DFT results

PET-OMat-S (machine-learned potential) predicts that Zr3GeO8 [#121] has a V/N of 11.2 Å³ per atom. Experiment gives it a volume of 10.91 Å³/atom (diffraction).

DFT-PBEsol predicts that ZnGe3O7 [#5] has a ΔHf of -1.67 eV per atom.

PBE+D3(BJ) gives AlB5N3P3 [#8] (-1.6% biaxial strain in the (001) plane) an E_strain of 4.920 meV atom⁻¹ and an average in-plane stress (tensile positive) of -4.121 GPa.

DFT (LDA) predicts that InGaPAs [#115] has a lowest ω_opt(Γ) (< 0 if imaginary) of 48.39 cm⁻¹.

rev-vdW-DF2 gives Bi8Se9 [#166] (on the lattice of Bi8Te9) a near-Fermi-level density of states (DOS, window half-width ≈ 0.4 eV) of 0.179 states/eV per atom.

DFT (LDA) gives a free-standing 2D crystal of BiCl3 (+0.8% uniaxial strain in its plane, at right angles to a shortest lattice vector) (remark: doubtful) a direction-averaged hole mass mh (harmonic mean) of 3.175 mₑ.

rev-vdW-DF2 predicts that a free-standing 2D crystal of GeBiSbTe4 (remark: doubtful) has a conduction band minimum below the vacuum level of 4.42 eV.

DFT-PBEsol predicts that K3Br2I [#187] has a V/N of 37.9 Å³ per atom.

DFT-PBE gives w-BN a V/N of 6.0 Å³ per atom. Measurements on BN (F-43m) find a volume of 5.91 Å³/atom (diffraction).

PBE+D3(BJ) gives Mo2SSe2Te [P3m1] (remark: without LO-TO splitting) a top zone-centre optical mode of 424 cm⁻¹.

rigid-ion Morse (force field) gives BaSrZr2O6 [#121] a V/N of 14.5 Å³ per atom.

DFT (LDA) gives a free-standing 2D crystal of ZrSSe (+2% biaxial strain in its plane) a lowest ω_opt(Γ) (< 0 if imaginary) of 115.2 cm⁻¹.

DFT-PBE gives SbNO [#14] (remark: doubtful) a near-Fermi-level density of states (DOS, window half-width ≈ 0.4 eV) of 0.096 states/eV per atom.

PBE+U gives HgCr2Al2O7 [#15] a unit-cell edge length a of 13.66 Å, a lattice constant b of 9.203 Å, a c-axis lattice parameter of 5.495 Å and an interaxial angle β in the conventional cell of 104.7 degrees.

DFT-PBEsol predicts that MgNiCr4O8 [#216] (+3.6% biaxial strain in the (111) plane) (remark: doubtful: a reported test of magnetic order or of stability may not show what is said of it) has a total magnetic moment per atom of 0.93 Bohr magnetons per atom.

rev-vdW-DF2 gives NbAsBr [#156] (on the lattice of NbPBr) a near-Fermi-level density of states (DOS, window half-width ≈ 0.2 eV) of 0.759 states/eV per atom.